Simulation summary

Crystal & Symmetry & Case & experimental value & Theory & Result \\
\hline
Sr2F5 & Ibam & (130) surface & - & DFT-r2SCAN & specific surface energy 0.5 J/m2 \\
AgCu2PS4 & Pmn2_1 & - & - & HSE06+D3 & cell volume per atom 18 Å^3/atom \\
CaGa & Cmcm & - & - & DFT-r2SCAN & cell volume per atom 26 Å^3/atom \\
Ba2MgSn6 & P-3m1 & - & - & DFT-r2SCAN & bulk modulus B_0 40 GPa \\
RuAs3O7 & Cmcm & - & - & r2SCAN+rVV10 & theoretical E_gap 0.0 eV \\
(100)-oriented PdPb2 surface & I4/mcm & - & - & DFT-r2SCAN & electron work function 3.9 eV \\
TlY7Ta24N48 & Cm & - & - & r2SCANh & cell volume per atom 11 Å^3/atom \\
CsCl-type CsAu & Pm-3m & - & optical gap 2.6 eV (optical absorption) & DFT-HSE06 & theoretical direct gap E_g^dir 1.82 eV; bandgap calculated with spin–orbit coupling (SOC) 1.14 eV \\
MgInCrS4 & Imma & - & - & DFT-r2SCAN & mass density 3.67 g/cm³; energy relative to competing phases 24 meV atom⁻¹; energy of cohesion 3.90 eV/atom \\
NaYTe2 & R-3m & - & - & DD-RSH-CAM with spin-orbit coupling & theoretical E_gap 1.9 eV \\
wurtzite-derived Mg2PN3 & - & Li(Mg) defect & - & r2SCAN, against HSE06's band edges & acceptor level above the VBM 0.63 eV; energy separation between the deepest defect level and the nearest band edge 0.63 eV \\
InSb3O6 & R-3 & - & - & r2SCAN+rVV10 & magnetization M 0.0 μ_B/atom \\
β-NbPd3 & Pmmn & - & - & DFT-r2SCAN & mass density 11.20 g/cm³; energy relative to competing phases -45 meV atom⁻¹; energy of cohesion 5.12 eV/atom; D(E_F) 0.40 per eV per atom \\
Tm3Mg2Al & P-3m1 & (0001) surface & - & DFT-r2SCAN & specific surface energy 1.3 J/m2 \\
Sc2(SeO3)3 & P6_3/m & - & - & DFT-HSE06 & theoretical direct gap E_g^dir 5.91 eV \\
Hf7Sn8TcF48 & Fm-3m & - & - & r2SCAN0 & ΔE_f -3.3 eV/atom \\